DFT results

| Formula | Space group | Method | Remark | Elastic-constant Debye temperature TD [K] | lab value |
|---|---|---|---|---|---|
| ZrCuAl | Imma | DFT-r2SCAN | - | 472.0 | - |
| Ba5Bi2OSe | P4/mmm | SG4 | - | 181.6 | - |
| Sn4C3O | Cmmm | DFT-PBEsol | - | 449.9 | - |
| NaHTe | P2₁/m, #11 | DFT-PBEsol | - | 134.1 | - |
| Ti₅Cd₃ | Cmmm, #65 | DFT-HSE06 | - | 365.9 | - |
| IrGe | C2/m, #12 | DFT-PBEsol | - | 339.3 | IrGe (orthorhombic MnP-type, Pnma): Debye temperature 158 K (ceramic, calorimetric, low-temperature specific heat fit below 6 K) |
| Mg2FeTaN4 | P2/m | SevenNet-0 (machine-learned potential) | not the ground state | 457.9 | - |
| CuCrTe₂ | Cm, #8 | MACE-MPA-0 (machine-learned potential) | not the ground state | 221.6 | - |
| Sr₅Se₄Te | I4/m, #87 | DFT-r2SCAN | - | 257.1 | - |
| quaternary Heusler MnRhCoSn | - | DFT-PBEsol | - | 376.5 | - |
| SrCaIn₂Al₂Te₈ | P422, #89 | DFT-r2SCAN | - | 174.3 | - |
| CoCu₃ | Pm-3m, #221 | DFT-r2SCAN | - | 391.5 | - |